DFT results

Within PBE+D3(BJ), a nanosheet of monoclinic NbWTe₄ in Cm, No. 8 (1-layer) is found to have a DOS near E_F (about ±0.2 eV) of 0.658 states/eV per atom.

cubic ordered Sn₀.₆₂₅Si₀.₃₇₅ in P-43m, No. 215 was studied in GFN1-xTB (tight binding), where its average volume per atom equals 28.9 Å3/atom.

Within HSE06, a neutral Ga-on-Al antisite in InGaAlAs3 in P3m1 (24-atom cell) is found to have a theoretical maximum gap around the Fermi energy of 0.978 eV and a theoretical gap between the highest occupied and lowest unoccupied levels of 0.978 eV.

Neutral hydrogen at an interstitial site in triclinic Ge₇Si₅ in P1, No. 1 (supercell of 24 atoms, under silicon-rich conditions) was studied in r2SCAN (remark: doubtful: it includes the strain energy of another functional's geometry), where its E_f equals 1.48 eV.

the wurtzite CdTe(11-20) surface in P6₃mc, No. 186 (9.2 Å thick film) was studied in PBEsol, where its ionization potential (IP) equals 5.41 eV. In the lab, CdTe (F-43m) shows an ionisation energy of 5.9 eV (sum of gap and electron affinity).

A neutral Zn vacancy (site 3 of 4) in MgCdZn4O6 in P3m1 (36-atom cell) was studied in PBEsol (remark: doubtful: the moment doesn't fit the electron count, so bands are partly filled on this k-mesh), where its theoretical gap between the highest occupied and lowest unoccupied levels equals 0.000 eV.

A nanosheet of HfSe₂ was studied in PBE, where its ionization potential (IP) equals 5.43 eV.

The (11-20) surface of NaInSe2 in R-3m (4.0 Å film) was studied in PBEsol, where its surface energy equals 0.25 J/m2.

Within r2SCAN, substitutional lead on the indium site in CuPt-ordered In₀.₅Ga₀.₅As in R3m, No. 160 (substitution level 1/7) is found to have a unit-cell parameter a of 4.184 Å, a lattice constant c of 20.64 Å, a mean distance between the dopant and its 4 nearest neighbours of 2.737 Å and a relative change in mean atomic volume of 1.779 %.

Within PBEsol, cubic ordered K₀.₇₅Rb₀.₂₅NaTe in P-43m, No. 215 is found to have an electron band mass of 0.25 mₑ.

monoclinic W₄FeCoB₄ in C2/m, No. 12 was studied in r2SCAN, where its DOS near E_F (about ±0.4 eV) equals 0.494 states/eV per atom and its ΔH_mix relative to W₂FeB₂ (Immm) and W₂CoB₂ (Immm) equals 0.901 meV per atom.

A sheet of WO2F2 in Pmc21 (1 layer) was studied in PBE, where its conduction band minimum below the vacuum level equals 6.79 eV.

Within r²SCAN+rVV10, the orthorhombic TaVH(0 1 0) surface in Fdd2, No. 43 (6.8 Å thick film) is found to have an E_vac − E_F of 4.53 eV.

Within PET-OMat-S (machine-learned potential), a neutral aluminum monovacancy in kalsilite (KAlSiO₄) in P6₃, No. 173 (42-site supercell, all Δμ = 0 relative to the elemental phases) is found to have an E_f of 12.87 eV.

Within MACE-MPA-0 (machine-learned potential), In2ScAlO6 in Cm is found to have a highest Gamma-point phonon wavenumber of the calculated cell of 672.5 cm-1.

Sc2In2AlGaN6 in Cm was studied in PET-MAD-S 1.6+D3(BJ) (machine-learned potential), where its average volume per atom equals 10.9 Å3/atom.

monoclinic ordered YSc₀.₅Ga₀.₅N₂ in Cm, No. 8 was studied in HSEsol, where its theoretical E_g equals 1.73 eV.

the tetragonal LaNiBP(1 0 0) surface in P4/nmm, No. 129 (6.0 Å thick film) was studied in PBEsol, where its E_vac − E_F equals 3.57 eV.

The (11-20) surface of CdZnSe2 in R3m (10.3 Å film) was studied in PBEsol, where its conduction band minimum below the vacuum level equals 4.22 eV.

Within HSE06@PBE, YAlO3 in Imma is found to have a theoretical maximum gap around the Fermi energy of 6.234 eV and a theoretical gap between the highest occupied and lowest unoccupied levels of 6.234 eV.

Within SCAN, ZnBi2O6 in Pmn21 (remark: doubtful: it includes the strain energy of another functional's geometry) is found to have a heat of formation of -0.88 eV per atom.

Within PBEsol, Sn substituting for Pd in L12 ScPd3 in Pm-3m (1 in 24) is found to have a unit-cell parameter a of 3.958 Å, a mean distance between the dopant and its 12 nearest neighbours of 2.839 Å and a relative change in mean atomic volume of 1.094 %.

Within SevenNet-0 (machine-learned potential), monoclinic AlGa₂P₃O₁₂ in C2, No. 5 is found to have a bulk modulus B_0 of 33 GPa.

Within PBE, orthorhombic IrCo₃ in Cmc2₁, No. 36 is found to have a net spin moment of 1.32 μB/atom.

Within PBEsol, orthorhombic ordered Hf₁.₇₅Ti₀.₂₅CN in Pmm2, No. 25 is found to have a DOS near E_F (about ±0.4 eV) of 0.192 states/eV per atom.

Within MACE-MPA-0 (machine-learned potential), tetragonal BaCa₂PbO in P4/mmm, No. 123 (remark: doubtful: the cell and its end members may not have kept one structure) is found to have a ΔH_mix relative to Ba₃PbO (Pm-3m) and Ca₃PbO (Pm-3m) of 73.77 meV per atom.

monoclinic ZrSnSe₄ in P2/m, No. 10 was studied in rVV10 (remark: doubtful: it includes the strain energy of another functional's geometry), where its heat of formation equals -0.73 eV per atom.

A neutral Se vacancy in SnGe2SeTe2 in P3m1 (24-atom cell, from the pure elements) was studied in rev-vdW-DF2, where its E_f equals 2.36 eV.

Within SevenNet-0 (machine-learned potential), orthorhombic ZnS in Cmc2₁, No. 36 is found to have an average volume per atom of 20.3 Å3/atom. In experiments on ZnS (P63mc), the volume is 19.81 Å³/atom (diffraction).

the orthorhombic PdNiGeSi(0 1 0) surface in Pmc2₁, No. 26 (11.8 Å thick film) was studied in MACE-MPA-0 (machine-learned potential), where its surface energy equals 1.40 J/m2.

Within PBE+D3(BJ), a nanosheet of rhombohedral CdCl₂ in R-3m, No. 166 (thickness of 3 layers) is found to have a conduction band minimum below the vacuum level of 4.34 eV.

Within PBE+D3, a nanosheet of Al₃BN₄ is found to have a highest Gamma-point phonon wavenumber of the calculated cell of 1034 cm-1.